{"compound": "rhombohedral BiI3", "space_group": "R-3", "system": "atomically thin sheet, 2-layer", "method": "PBEsol+D3", "VBM depth below vacuum [eV]": 6.4, "lab value": "BiI3 (R-3): ionisation energy 6.3 eV (film, ultraviolet photoelectron spectroscopy)"}